First-principles data

Calculations on CdZnSSe (space group Pmm2, #25) (+0.8% [001] uniaxial strain) with GGA-PBE yield an average volume per atom of 24.8 Å³/atom.
With AM05, we obtain for Mg2Zn3O5 (space group Cm, #8) ((001) biaxial strain, ε_∥ = -1.5%, ε_⊥ = 0) an effective mass of electrons of 0.25 m_0.
Calculations on Ni2Cu3 (space group I4/mmm, #139) (+2% [110] uniaxial strain) with GGA-PBEsol (remark: doubtful) yield a density of electronic states g(E) within roughly 0.2 eV on either side of the Fermi level of 0.804 states/eV per atom.
With vdW-DF-C09, we obtain for AuAg2Br3 (space group Cmcm, #63) (cell parameters taken from AuAg2Cl3) a calculated min. direct gap of 0.159 eV.
With GGA-PBE, we obtain for Ti8NiCu3 (space group P4/mmm, #123) a max. atomic spin moment m_s of 0.000 μB.
With GGA-PBE, we obtain for CrOsHgZn (space group P4mm, #99) (at p = 8 GPa) a net spin moment of 0.77 Bohr magnetons per atom.
With PBE+U, we obtain for RbAgCoO2 (space group Cccm, #66) a max. atomic spin moment m_s of 2.590 μB.
Calculations on Cs2KInI6 (space group Fm-3m, #225) ((001) biaxial strain, ε = -2.4%) with r²SCAN yield an effective mass of electrons of 0.36 m_0.
Calculations on an ultrathin sheet of germanium selenide (+0.75% in-plane biaxial strain) with DFT-LDA yield an energy relative to the unstrained structure of 0.402 meV atom⁻¹ and a mean in-plane stress (σ_xx + σ_yy)/2 (negative in compression) of 0.319 N/m.
Calculations on LiCrS2 (space group C2/m, #12) ((001) biaxial strain, ε = +1.6%) with r²SCAN yield a net spin moment of 0.00 Bohr magnetons per atom.
Calculations on Re2CoB2 (space group P4/mbm, #127) with GGA-PBEsol yield an average volume per atom of 9.8 Å³/atom.
With PET-OMat-S (machine-learned potential), we obtain for HfTiNbWN4 (space group P2/m, #10) an enthalpy of formation of -1.11 eV atom⁻¹.
In experiments on CoPt (P4/mmm) at ambient pressure, the net moment is 1.2 μB/atom. With r²SCAN, we obtain for L10 CoPt (at p = 6 GPa) a net spin moment of 1.21 Bohr magnetons per atom.
With GGA-PBEsol, we obtain for Ti4In2CO (space group P-3m1, #164) a DOS at E_F of 0.540 states/eV per atom.
Calculations on Si7C3 (space group R3m, #160) ((0001) biaxial strain, ε_∥ = +1.5%, ε_⊥ = 0) with GFN1-xTB (tight binding) yield a calculated band gap E_g of 0.00 eV.
Experimentally, unstrained TiO2 (anatase, I41/amd) has a hole mass of 0.8 m_e (298 K). Calculations on TiO2(B) (space group C2/m) (+1.5% biaxial strain in the (100) plane) with GGA-PBEsol (remark: doubtful) yield a hole eff. mass (directional harmonic avg.) of 3.129 m_0.